DFT results

According to r2SCAN+rVV10, orthorhombic Sr<sub>2</sub>CaBi<sub>2</sub> [No. 72] has a hole mass (along b) of 0.40 m_e, a hole mass (along c) of 0.47 m_e and a hole mass (along a) of 6.3 m_e.
According to r2SCAN+U, monoclinic CuWO<sub>4</sub> [No. 14] has a volume of 11.0 Å³ per atom. As measured, CuWO4 (P-1) has a volume of 11.10 Å³/atom (diffraction).
At the r2SCAN level, La4Ag3Sn [I4/mmm] shows a bulk modulus of 54 GPa.
According to r2SCAN+rVV10, tetragonal Fr<sub>2</sub>CaCl<sub>4</sub> [No. 139] has a field gradient Vzz (Fr) of -3.94 ×10²¹ V/m², a field gradient's asymmetry (Fr) of 0.00, a field gradient Vzz (Ca) of -0.46 ×10²¹ V/m², a field gradient's asymmetry (Ca) of 0.00, a quadrupole coupling size (Ca) of 0.454 MHz and a highest NQR line (Ca) of 0.097 MHz.
According to r2SCAN+rVV10, orthorhombic KNa<sub>4</sub>GeAs<sub>3</sub> [No. 62] has a bulk over shear modulus of 2.13, a longitudinal sound speed of 3.81 km/s, a transverse sound speed of 2.05 km/s, a mean sound speed of 2.29 km/s, a Debye temperature of 230 K and a minimum lattice thermal conductivity of 0.50 W/(m K).
According to r2SCAN+rVV10, tetragonal Tl<sub>4</sub>SnS<sub>3</sub> [No. 130] has a distance to the next valence band of 0.05 eV.
According to HSE06, monoclinic C<sub>6</sub>H<sub>14</sub>O<sub>9</sub> [No. 15] has a computed least direct gap of 7.00 eV and a computed band gap with spin-orbit coupling of 6.95 eV.
At the r2SCAN level, tetragonal Mg<sub>3</sub>Au<sub>5</sub> [No. 123] shows a states at the Fermi level of 0.28 per eV per atom.
According to r2SCAN+U+rVV10 shifted to the HSE06 gap, RbLiVCl6 [P312] has a refractive index at long wavelengths of 1.82, an electronic permittivity of 3.32, a refractive index at 589 nm of 1.93, a birefringence at long wavelengths of 0.015, a birefringence at 589 nm of 0.042 and an onset of direct absorption at 1 per μm of 2.46 eV.
At the r2SCAN level, orthorhombic YRhSn [No. 62] shows an interband ε2 (3 eV) of 12 and an interband ε2 (5 eV) of 8.3.
According to r2SCAN+rVV10, orthorhombic CsZnPuSe<sub>3</sub> [No. 63] has a sizes of spin moments (with spin-orbit coupling, Pu) of 4.66 μB and a net spin moment (with spin-orbit coupling) of 4.86 μB per formula unit.
According to r2SCAN, Cr2IrAl2B2 [Cmmm] has a volume of 10.5 Å³ per atom.
According to r2SCAN, Ca12Zn5In [Immm] (remark: metallic, and in good metals electrons carry most of the heat) has a bulk over shear modulus of 1.69, a longitudinal sound speed of 4.14 km/s, a transverse sound speed of 2.39 km/s, a mean sound speed of 2.65 km/s, a Debye temperature of 251 K and a minimum lattice thermal conductivity of 0.50 W/(m K).
At the r2SCAN level, hexagonal Hf<sub>2</sub>Fe<sub>3</sub>Ir [No. 194] shows a permittivity at 633 nm (ε1) of -1.6 and a permittivity at 633 nm (ε2) of 29.
According to r2SCAN, orthorhombic CoRh<sub>3</sub> [No. 44] has a unscreened plasma energy of free electrons of 5.78 eV, a least unscreened plasma energy over polarisations of 5.15 eV, a lowest plasmon of 9.22 eV, a plasmonic quality −ε1/ε2 at 633 nm of 0.52, a sunlight absorbed by an opaque piece of 26 % and a daylight through a 10 nm film of 10 %.
According to r2SCAN+rVV10, KAgCd2Br6 [C2/c] has an electrons per atom (filled shells, K 3p) of 6.0, a band centre from the valence band top (filled shells, K 3p) of -12.23 eV, an electrons per atom (filled shells, Ag 4d) of 9.9, a band centre from the valence band top (filled shells, Ag 4d) of -1.95 eV, an electrons per atom (filled shells, Cd 4d) of 10 and a band centre from the valence band top (filled shells, Cd 4d) of -7.74 eV.